We ran HSE06 on ZnSiN2 (R-3m, #166) and found that its average electron effective mass is 0.41 m0.
When Ti4Ta4SiGe3 (Amm2) (-2.4% biaxial strain in the (100) plane) is calculated with HSE03, the calculated bandgap is 0.00 eV.
When Mn3PdC (Pm-3m, #221) is calculated with LDA (remark: not the ground state), the calculated bandgap is 0.00 eV.
When SbAlF6 (R-3, #148) is calculated with HSE06 (remark: doubtful), the average electron effective mass is 0.91 m0.
When La3Zr2N4 (P-3m1) is calculated with OFR2, the volume per atom is 17.0 Å³ per atom.
When MgIn2SiO6 (R3, #146) is calculated with PBEsol, the B_0 is 158 GPa.
When K2TiH6 (P-62m) (on the lattice of K2HfH6) is calculated with PBEsol, the static dielectric constant ε_0 is 10.4.
When Rb2Cs2ThO4 (C2/m, #12) is calculated with r2SCAN, the ΔE_f is -2.19 eV atom⁻¹.
When FeB (P-6m2, #187) (biaxial ε_∥ = +0.75%, (11-20) plane) is calculated with PBEsol, the volume per atom is 8.0 Å³ per atom. In experiments on unstrained FeB (Pnma), the volume is 8.23 Å³/atom (300 K, diffraction).
We ran r2SCAN on BeMg2ZnSeTe3 (Amm2, #38) (remark: without LO-TO splitting) and found that its ω_max(Γ) is 442 cm-1.
When MgWO4 (C2/c, #15) is calculated with r2SCAN (remark: doubtful), the hole effective mass (harmonic mean over directions) is 1.519 m0.
When Zn2Ge2PAs3 (C2) is calculated with PBEsol+D3(BJ), the calculated bandgap is 0.65 eV.
We ran MS1 on Pb3Si4Ge7 (R3m, #160) and found that its DOS near E_F (about ±0.4 eV) is 0.143 states/eV per atom.
When HRhS2 (Pmn21) is calculated with rVV10, the calculated bandgap is 0.31 eV.
We ran PBEsol on Ti2TaVC4 (P2/m, #10) and found that its Debye temperature (elastic) is 804.1 K.
When NaInSnF6 (P312, #149) is calculated with r2SCAN (remark: without LO-TO splitting), the ω_max(Γ) is 544 cm-1.
We ran GFN1-xTB (tight binding) on AlB5N6 (R3) and found that its volume per atom is 6.8 Å³ per atom.
We ran MACE-MPA-0 (machine-learned potential) on Rh2CuAl5 (Pm, #6) (remark: without LO-TO splitting) and found that its ω_max(Γ) is 396 cm-1.
When Nb2GaB (Cm, #8) is calculated with PET-OMat-S (machine-learned potential), the ω_max(Γ) of the simulation cell is 655.9 cm-1.
We ran r2SCAN on Cr3Si-type Ta3Pt and found that its DOS near E_F (about ±0.2 eV) is 1.176 states/eV per atom.
We ran DD-r2SCANH on α-PtO2 (P-3m1, #164) and found that its calculated bandgap is 2.59 eV. Measurements on PtO2 (P-3m1) find a band gap of 1.8 eV (nanostructure, quoted from Jin et al.).
We ran r2SCAN on Rb2Pt (Fm-3m, #225) and found that its average electron effective mass is 0.63 m0.
We ran r2SCAN on stannite Cu2ZnSiTe4 (I-42m) (+2.4% biaxial strain in the (100) plane, other dimensions held) and found that its lowest ω_opt(Γ) (< 0 if imaginary) is 59.73 cm-1.
We ran r2SCAN+D3(BJ) on C2Cl4S2 (P21/c, #14) (at a pressure of 6 GPa) and found that its a is 6.061 Å, its b is 5.441 Å, its c is 8.423 Å, its density is 2.776 g/cm^3, its mean nearest-neighbour distance is 1.775 Å and its smallest first-neighbour distance of sulfur is 1.810 Å.
We ran MACE-MPA-0 (machine-learned potential) on AgIn2AsS2 (I-4m2, #119) (remark: without LO-TO splitting) and found that its ω_max(Γ) is 272 cm-1.
When HfRu2As2 (I4/mmm, #139) is calculated with LDA, the DOS near E_F (about ±0.2 eV) is 0.384 states/eV per atom.
When ZnN6 (P21/c, #14) ((100) in-plane biaxial strain of +1.5%, no out-of-plane cell relaxation) is calculated with r2SCAN+D3(BJ) (remark: doubtful: the differences between the cells may be largely numerical noise or rounding; without LO-TO splitting), the ω_max(Γ) is 2277 cm-1.
When Mn4S3Te (Cm, #8) is calculated with HSE06 (remark: not the ground state), the net spin moment is 2.50 μ_B/atom.
When Pb2Mg2S3Se (Pmm2) is calculated with TM, the ΔE_f is -0.79 eV atom⁻¹.
When Ba2As (Fm-3m, #225) is calculated with PET-OMAD-S (machine-learned potential) (remark: without LO-TO splitting), the ω_max(Γ) is 133 cm-1.
We ran LDA on TiCu (Pmmm, #47) (fixed TiIr cell) and found that its net spin moment is 0.00 μ_B/atom.
When Sc3Sb2Se (Immm, #71) is calculated with r2SCAN, the lowest ω_opt(Γ) (< 0 if imaginary) is 71.44 cm-1.